Calculated properties

matlockite-type SrFCl (space group P4/nmm), +3% [100] uniaxial strain, lateral dimensions fixed / DFT-PBEsol / static dielectric constant 9.7 [observed: unstrained SrFCl (P4/nmm): static permittivity 7 (along c)]
ordered LiGa0.5In0.5O2 (space group C2/m) / DFT-PBEsol / electron effective mass 0.36 m_e